When monoclinic La4O9Y2 [No. 12] (-0.75% equibiaxial strain in (100)) is calculated with DFT (r2SCAN), the electron effective mass is 1.24 m_0.
We ran MACE-MPA-0 (machine-learned potential) on orthorhombic As3GaIn4P2 [No. 44] (+1% equibiaxial strain in (100)) and found that its elastic strain energy is 1.838 meV/atom and its average in-plane stress (σxx + σyy)/2 (tensile > 0) is 1.071 GPa.
We ran DFT (PBEsol) on trigonal AlGaInP3 [No. 156] (+3% equibiaxial strain in (0001)) (remark: doubtful) and found that its relative permittivity εr (electronic contribution, averaged over directions) is 10.66.
When cubic Ba2HfO6Ti [No. 225] is calculated with DFT (r2SCAN) (remark: doubtful: the cells may differ in a second way, such as a distortion that only some of them made, so their differences needn't come from the stated change), the average volume per atom is 13.6 Å3/atom.
Experimentally, unstrained TeO2 (P212121) has a volume of 15.23 Å³/atom (diffraction). We ran DFT (PBE) on γ-tellurium(IV) oxide (+1% equibiaxial strain in (100)) and found that its average volume per atom is 17.1 Å3/atom.
We ran DFT (PBE) on GeSiN2O [P21] (+1.5% biaxial strain in the (100) plane) and found that its elastic strain energy is 3.994 meV/atom and its average in-plane stress (σxx + σyy)/2 (tensile > 0) is 3.389 GPa.
When hexagonal NbSe4W [No. 187] (-2.4% equibiaxial strain in (0001)) is calculated with GFN1-xTB (tight binding), the lowest zone-centre optic mode frequency (negative when imaginary) is 16.67 1/cm.
When trigonal Al2Co [No. 164] is calculated with EAM (force field) (remark: doubtful: it relaxed to a cell whose proportions differ from the given one's by over 8%), the single-crystal elastic constant C44 is 41.30 GPa, the VRH Poisson's ratio is 0.298, the polycrystalline longitudinal sound velocity is 5.957 km s⁻¹, the polycrystalline shear wave velocity is 3.196 km s⁻¹ and the θD from elastic constants is 434.5 K.
We ran DFT (PBEsol) on tetragonal Cl6CsNaPb2 [No. 123] and found that its electron effective mass is 0.27 m_0.
We ran PET-OMat-S (machine-learned potential) on 4H-copper (uniaxial strain ∥ [11-20]: +1.5%, transverse dimensions constant) and found that its elastic strain energy is 1.693 meV/atom and its longitudinal stress in uniaxial tension (+) or compression (−) is 2.951 GPa.
Measurements on MgO2Zn (alloy, P63mc) find a band gap of 4.5 eV (film). We ran HSE06@PBE on orthorhombic MgO2Zn [No. 59] (-2% equibiaxial strain in (010)) and found that its calculated direct gap Eg,dir is 4.915 eV.
In experiments on unstrained La3AgGeS7 (hexagonal, P63), the band gap is 2.5 eV. We ran DFT (PBE) on La3AgGeS7 [P63] (+2% biaxial strain in the (0001) plane) and found that its calculated direct gap Eg,dir is 2.113 eV.
We ran hybrid DFT (HSE06) on trigonal Mn2OTe [No. 156] and found that its maximum atom-resolved spin moment is 4.531 μB.
When monoclinic CHfNZr [No. 6] (under uniaxial strain of -1% in the [010] direction) is calculated with DFT (PBEsol), the electronic DOS in a window of about ±0.4 eV centered on the Fermi energy is 0.239 states/eV per atom, the elastic strain energy is 1.802 meV/atom and the longitudinal stress in uniaxial tension (+) or compression (−) is -4.573 GPa.
When CoBi2SnO6 [R3] is calculated with DFT (r2SCAN), the maximum atom-resolved spin moment is 2.647 μB.
In experiments on PbHfO3 (Pbam), the volume is 13.97 Å³/atom (diffraction). When cubic PbHfO3 [Pm-3m] is calculated with DFT-LDA, the average volume per atom is 13.6 Å3/atom.